Simulation summary

Compound; Symmetry; Case; Theory; Remark; Result; measured
Lu4Zr2O7N2; C2/m; -; hybrid DFT (HSE06); -; "computed least direct gap 4.43 eV; density 8.91 g/cm³"; -
TbVO4; I41/amd; -; DFT (PBE); 4f levels left out; computed band gap 2.9 eV; -
RbTl3; P63/mmc; -; DFT (r2SCAN); -; "density 7.57 g/cm³; energy above competing phases 23 meV/atom; cohesive energy 1.86 eV/atom; states at Fermi level 0.51 per eV per atom"; -
anti-Ruddlesden–Popper Ba4As2O; I4/mmm; -; r²SCAN+rVV10; -; volume 32 Å³ per atom; -
cubic perovskite LaCuO3; -; -; DFT (r2SCAN); -; "density 7.34 g/cm³; cohesive energy 5.52 eV/atom"; -
CuAgZn2; I4/mmm; -; DFT (r2SCAN); -; volume 14 Å³ per atom; -
YZrAu2; Fm-3m; -; DFT (PBE); -; net moment 0.0 μB per atom; -
LiMgCuSi; F-43m; -; DFT (PBE); -; volume 14 Å³ per atom; -
Rb2VI2Br4; Fmmm; -; r²SCAN+rVV10; -; computed band gap 0.4 eV; -
CuNb2Te4; P-3m1; -; r²SCAN+D4; -; energy of formation -0.4 eV per atom; -
CsAgCu2Te2; P-1; -; HSE06 with spin-orbit coupling; -; computed band gap 1.1 eV; -
Li2FeSiO4; P21; -; r²SCAN+U; -; net moment 0.0 μB per atom; -
La2Fe13Si4; C2/m; -; DFT (PBE); -; volume 14 Å³ per atom; -
alpha-quartz BeF2; P3121; -; hybrid DFT (HSE06); -; energy of formation -3.4 eV per atom; formation enthalpy = -1026.8 kJ/mol (quartz type, 298 K)
TmTi3Bi4; Fmmm; -; DFT (r2SCAN); -; volume 23 Å³ per atom; -
CrClF2; I41/amd; transition: Néel; r²SCAN+U fit to orders, mean field; -; mean-field Néel temperature by the fit to orders 116 K; -
Ac2FeCrO6; R-3; -; r²SCAN+U; -; "density 8.73 g/cm³; energy above competing phases 9 meV/atom"; -
CsLi2NbSe4; P-42m; -; hybrid DFT (HSE06); -; "computed least direct gap 3.07 eV; density 2.93 g/cm³; energy above competing phases 42 meV/atom"; -
YCo6; Pnnm; -; DFT (r2SCAN); -; energy of formation -0.1 eV per atom; -
Y3Mn5Fe; P1; -; DFT (r2SCAN); -; "largest atomic moment 3.89 μB; magnetisation 0.14 T; size of the spin polarisation at Fermi level 9 %; lead of parallel spins over the best other order -191 meV per magnetic atom"; -
AlPO4; P21; -; DFT (r2SCAN); -; "density 2.20 g/cm³; energy above competing phases 10 meV/atom; cohesive energy 5.91 eV/atom"; AlPO4 (berlinite, P3121): density = 2.56 g/cm³
Ag2PdCl6; C2/m; -; hybrid DFT (HSE06); -; computed band gap 0.9 eV; -
HgIBr; Cmc21; -; G0W0 from r²SCAN (with r²SCAN's spin-orbit coupling added); -; "computed least direct gap by G0W0 with spin-orbit coupling 3.42 eV; computed excess of the least direct gap over the band gap by G0W0 with spin-orbit coupling 0.00 eV"; -
LiBiSe2; R-3m; -; HSEsol; -; computed band gap 1.5 eV; -
Ta3Cr3BP2; P-62m; -; DFT (r2SCAN); -; "shear modulus 158.1 GPa; Young's modulus 396 GPa"; -
Na2GeN2; P-4m2; -; HSEsol; -; net moment 0.0 μB per atom; -
MnS; I4/mmm; -; DFT (r2SCAN); -; volume 27 Å³ per atom; MnS (F-43m): volume = 21.95 Å³/atom (diffraction)
Li3Ca2(CN2)2(N3)3; C2/m; -; r²SCAN+rVV10; -; net moment 0.0 μB per atom; -
Ir2Te3; Pbcn; -; r²SCAN+rVV10; -; volume 22 Å³ per atom; -
Lu5Ta3O6N6; P1; -; hybrid DFT (HSE06); -; energy of formation -2.4 eV per atom; -
Tl2Cu8S7; I-4m2; -; r²SCAN+rVV10; -; energy of formation -0.3 eV per atom; -
Ta3C2; Cmcm; -; DFT (r2SCAN); -; net moment 0.0 μB per atom; -